Calculated properties

Within r²SCAN, monoclinic MgNi$_5$As$_2$ (magnesium nickel arsenide) (C2/m) is found to have a mean atomic volume of 13.2 A^3/atom.
Within HSE06, orthorhombic Sr$_2$CdSb$_2$ (strontium cadmium antimonide) (Cmc2$_1$) is found to have a mean atomic volume of 34.1 A^3/atom.
orthorhombic Rb-Sn-Bi compound RbSnBi (Cmc2$_1$) was studied in PBEsol, where its mean atomic volume equals 39.9 A^3/atom.
Within PET-OMat-S (machine-learned potential), rhombohedral NaInSe$_2$ (sodium indium selenide) (R$\bar{3}$m) is found to have a mean atomic volume of 25.0 A^3/atom. In the lab, it shows a volume of 23.79 Å³/atom (diffraction).
Within HSE06, MnGaAl (Amm2) (remark: doubtful) is found to have a mean atomic volume of 18.0 A^3/atom.
Within HSE06, orthorhombic CuAlSeTe (I2$_1$2$_1$2$_1$) is found to have a mean atomic volume of 24.7 A^3/atom.
Within r2SCAN+D3(BJ), monoclinic Sn$_4$PtS$_5$Se$_5$ (Cm) is found to have a mean atomic volume of 24.0 A^3/atom.
Within MS2, cubic Pb$_2$SiGeO$_6$ (Fm$\bar{3}$m) is found to have a mean atomic volume of 10.7 A^3/atom.
SrHfB2C2 (P-3m1, No. 164) was studied in r²SCAN, where its mean atomic volume equals 10.4 A^3/atom.
orthorhombic Pd-Pt-Sn compound Pd$_2$PtSn$_2$ (Cmc2$_1$) was studied in r²SCAN, where its mean atomic volume equals 17.9 A^3/atom.
orthorhombic Ca-La-Ni compound CaLa$_2$Ni$_2$ (Cmmm) was studied in PET-OMat-S (machine-learned potential), where its mean atomic volume equals 26.7 A^3/atom.
Within PBEsol, tetragonal Ni-Cu-Al compound Ni$_4$CuAl$_5$ (P4/mmm) is found to have a mean atomic volume of 11.9 A^3/atom.
Within PBEsol, Au7Zn2Ga2 (Imm2) is found to have a mean atomic volume of 16.4 A^3/atom.
orthorhombic SnPbGe$_5$Se$_5$Te$_2$ (Imm2) was studied in PBEsol, where its mean atomic volume equals 24.9 A^3/atom.
Within PBEsol, Hf3Ru2Ni (P4/mmm) is found to have a mean atomic volume of 16.2 A^3/atom.
Within vdW-DF2, tetragonal Mn$_8$Ge (manganese germanide) (I4/mmm) is found to have a mean atomic volume of 11.8 A^3/atom.
Within rev-vdW-DF2, monoclinic Sn$_2$TiTe$_5$Se (Cm) is found to have a mean atomic volume of 29.6 A^3/atom.
Within r²SCAN, monoclinic BaHBr$_2$ (P2/m) is found to have a mean atomic volume of 29.1 A^3/atom.
orthorhombic Co-Ni-Al compound Co$_2$Ni$_3$Al$_3$ (Amm2) was studied in EAM (force field) (remark: doubtful: it relaxed to a cell whose proportions differ from the given one's by over 8%), where its mean atomic volume equals 11.6 A^3/atom.
tetragonal BaCu$_2$P$_2$ (barium copper phosphide) (P4/nmm) was studied in MACE-MPA-0 (machine-learned potential), where its mean atomic volume equals 18.6 A^3/atom.
monoclinic LaY$_3$Si$_4$ (lanthanum yttrium silicide) (Cm) was studied in PBEsol, where its mean atomic volume equals 22.0 A^3/atom.
tetragonal Ti$_2$FePtSb$_2$ (titanium iron platinum antimonide) (I$\bar{4}$2d) was studied in HSE06, where its mean atomic volume equals 18.0 A^3/atom.
monoclinic BaScAuS$_3$ (barium scandium gold sulfide) (P2$_1$/m) was studied in MACE-MPA-0 (machine-learned potential), where its mean atomic volume equals 23.8 A^3/atom.
Within PBEsol, cubic Mo-Cr compound MoCr (Fd$\bar{3}$m) is found to have a mean atomic volume of 13.3 A^3/atom.
Within r²SCAN, Pb2OF2 (P42/nmc) is found to have a mean atomic volume of 19.2 A^3/atom. Measurements on it find a volume of 19.02 Å³/atom (diffraction).
monoclinic In$_5$P$_4$Sb (Cm) was studied in SevenNet-0 (machine-learned potential), where its mean atomic volume equals 28.2 A^3/atom.
1T-NbSe$_2$ (P$\bar{3}$m1) was studied in GFN1-xTB (tight binding), where its mean atomic volume equals 17.3 A^3/atom. Measurements on NbSe2 (P-6m2) find a volume of 21.56 Å³/atom (diffraction).
Within SevenNet-0 (machine-learned potential), orthorhombic Ca-Cu-Bi compound CaCuBi (Pnma) is found to have a mean atomic volume of 24.4 A^3/atom.
trigonal Ba-Bi compound Ba$_3$Bi$_2$ (P$\bar{3}$m1) was studied in MACE-MPA-0 (machine-learned potential), where its mean atomic volume equals 48.1 A^3/atom.
orthorhombic NiSi (nickel silicide) (Pmmn) was studied in r²SCAN, where its mean atomic volume equals 11.3 A^3/atom. Experimentally, NiSi (Pnma) has a volume of 12.09 Å³/atom (diffraction).
tetragonal Sr-Rh-Ga compound SrRhGa (P4/nmm) was studied in PBEsol, where its mean atomic volume equals 23.2 A^3/atom.
orthorhombic TiMoGe (titanium molybdenum germanide) (Pnma) was studied in PBEsol, where its mean atomic volume equals 15.5 A^3/atom.